Calculated properties

[MACE-MPA-0 (machine-learned potential)] FeCu4S4 in I-42m, uniaxial [001] strain of +2%: volume = 16.9 Å³ per atom
[GGA-PBEsol] TaCo2B2 in Fmmm: volume = 9.4 Å³ per atom
[SevenNet-l3i5 (machine-learned potential)] L10-ordered IrMn, uniaxial [001] strain of +1.5%: volume = 13.1 Å³ per atom; vs observed: unstrained IrMn (P4/mmm): volume 13.53 Å³/atom (diffraction)
[MS-B86bl] Ni2CuIn in P4/mmm: volume = 12.9 Å³ per atom
[r²SCAN+D3(BJ)] AgCuAl in P-6m2: volume = 14.3 Å³ per atom
[BEEF-vdW] TiAlH6 in R-3 (remark: doubtful: it relaxed to a cell whose proportions differ from the given one's by over 8%): volume = 8.9 Å³ per atom
[LDA] Pd3CuIn2 in P4/mmm: volume = 15.2 Å³ per atom
[GGA-PBEsol] Sc5AgS8 in F-43m: volume = 21.3 Å³ per atom
[WC] NaLaAuBi in F-43m: volume = 26.7 Å³ per atom
[GGA-PBEsol] La2NbVO8 in I-4m2: volume = 15.6 Å³ per atom
[MACE-MPA-0 (machine-learned potential)] CaAg2SiSe2S2 in C2: volume = 22.8 Å³ per atom
[PET-OMat-S (machine-learned potential)] Ir2PdGe3 in P4/mmm: volume = 15.3 Å³ per atom
[GGA-PBEsol] In3Al2Bi2 in C2/m: volume = 25.5 Å³ per atom
[r²SCAN] NbV3Ni8 in Immm, (001) plane strained biaxially by +0.5%: volume = 11.8 Å³ per atom
[MACE-MPA-0 (machine-learned potential)] Au3Si in Pmmm: volume = 17.7 Å³ per atom
[HSE06] Sr3Ag2Mg2P4 in P-3m1: volume = 23.4 Å³ per atom
[r²SCAN] LaAl in I4/mmm: volume = 27.1 Å³ per atom
[MS-B86bl] Y3Au2In in P4/mmm: volume = 24.4 Å³ per atom
[vdW-DF] TiPdZn2 in F-43m: volume = 15.4 Å³ per atom
[optB88-vdW] Li2InRhO4 in P2/m: volume = 10.3 Å³ per atom
[PET-OMat-S+D3(BJ) (machine-learned potential)] delafossite copper aluminum oxide in R-3m, (10-10) plane strained biaxially by +2%: volume = 10.2 Å³ per atom; vs observed: unstrained CuAlO2 (R-3m): volume 10.04 Å³/atom (diffraction)
[PET-OMat-S (machine-learned potential)] Mo2AlC MAX phase: volume = 13.4 Å³ per atom
[r²SCAN] CsI2 in C2/m: volume = 55.7 Å³ per atom
[GGA-PBEsol] Lu3TaN4 in Cmmm: volume = 12.1 Å³ per atom
[EAM (force field)] Pd4PtAg4 in I4/mmm: volume = 15.6 Å³ per atom
[r²SCAN] Cu2In2STe3 in C2: volume = 27.8 Å³ per atom
[HSE03+SOC] Zr3Au2Cd in P4/mmm: volume = 20.1 Å³ per atom
[HSEsol] Sr2H2BrI in P4mm: volume = 23.2 Å³ per atom
[GGA-PBEsol] Nb2Ru in Fmmm (remark: doubtful: it relaxed to a cell whose proportions differ from the given one's by over 8%): volume = 16.2 Å³ per atom
[vdW-DF3-opt2] rhombohedral BiAlO3 in R3c: volume = 11.2 Å³ per atom
[GGA-PBEsol] MgTl2SiSe4 in I-42m, (001) plane strained biaxially by +2%: volume = 26.4 Å³ per atom
[r²SCAN+rVV10] LaPd2As2 in Fmmm: volume = 19.3 Å³ per atom